Calculated properties

- ScBi4Se7 (P-3m1): r²SCAN+rVV10 calculated band gap 0.00 eV
- Cu3AsS4 (Pmc2_1): HSEsol calculated band gap 0.00 eV [measured: Cu3AsS4 (Pmn21): band gap 1.24 eV]
- ε-nickel nitride, under biaxial strain of +3% in the (10-10) plane, other dimensions fixed: HISS calculated band gap 0.00 eV
- Ag2HfWO6 (R3): M06-HF calculated band gap 10.65 eV
- Bi2OS2 (P4/nmm), at 2 GPa: DD-r²SCANH calculated band gap 1.25 eV [measured: Bi2OS2 (tetragonal layered, CeOBiS2 type, P4/nmm) at ambient pressure: band gap 0.99 eV (powder, diffuse reflectance)]
- Fe7Au9 (I4/mmm), fixed Fe7Pd9 cell: HSE calculated band gap 0.00 eV
- RbZnAuTe2 (Cmme), under biaxial strain of +2.4% in the (010) plane, other dimensions fixed: r²SCAN calculated band gap 1.61 eV
- CaAl2P2 (P63/mmc): HSE calculated band gap 0.91 eV
- Mg3NbIr4 (P4/mmm): HISS calculated band gap 0.00 eV
- Ir4Fe (C2/m), at 8 gigapascals: BEEF-vdW calculated band gap 0.00 eV
- HfSn2S4Se2 (Cm): rev-vdW-DF2 calculated band gap 0.30 eV
- In3VO7 (R3m): SCAN+rVV10 calculated band gap 3.06 eV
- Mg2AuAlTe4 (I-42m), fixed Mg2AgAlTe4 cell: DD-r²SCANH calculated band gap 2.23 eV
- Eu2SiN2O2 (P-3m1): TM calculated band gap 0.00 eV
- CdTiWO6 (P-31c): r²SCAN calculated band gap 3.12 eV
- La4Ti3O12 (R-3), biaxially strained by +0.8% in the (0001) plane: evGW@r²SCAN calculated band gap 5.56 eV [measured: unstrained La4Ti3O12 (R-3): band gap 3.95 eV (powder, diffuse reflectance onset)]
- hcp Rh (P63/mmc): r²SCAN calculated band gap 0.00 eV [measured: Rh (Fm-3m): band gap 0 eV (a metal, no gap)]
- CrRu2Ir6 (C2/m): LDA calculated band gap 0.00 eV
- C6H4N2Se (P2_1/c), at 3 gigapascals: DD-RSH-CAM calculated band gap 5.25 eV
- triiron aluminide (Fm-3m), uniaxially strained by -2.4% along [111]: HSE calculated band gap 0.00 eV [measured: unstrained Fe3Al (Fm-3m): band gap 0 eV (metallic, no gap)]
- C6H9N5Pd (P-1): rVV10 calculated band gap 2.99 eV
- ordered Ga0.6Al0.4P0.8As0.2 (R3m), biaxially strained by +0.5% in the (0001) plane: MS1 calculated band gap 1.60 eV
- Sc4CSeS2 (Cmme): HSE calculated band gap 0.00 eV
- C6H10Cl4N4Pd (P-1), on the lattice of C6H10Cl4N4Ni: rVV10 calculated band gap 1.68 eV
- W2MoCrN4 (P-6): HSE (remark: doubtful) calculated band gap 0.00 eV
- YSn3 (Cmcm), at 2 gigapascals: HSE calculated band gap 0.00 eV
- PbSi5 (Fmm2), uniaxially strained by -3% along [100]: r²SCAN calculated band gap 0.00 eV
- Mg4NiO5 (C2/m), up-up-down magnetic order: DD-RSH-CAM calculated band gap 7.36 eV
- Cd3Hg2S3Te2 (I-4m2): r²SCAN calculated band gap 0.25 eV
- 6H-Ba3SrTa2O9, at 6 gigapascals: r²SCAN calculated band gap 4.56 eV
- BaB2F8 (P-3m1): LDA calculated band gap 7.41 eV
- Mg2Au5P2 (P4/mmm): HSE calculated band gap 0.00 eV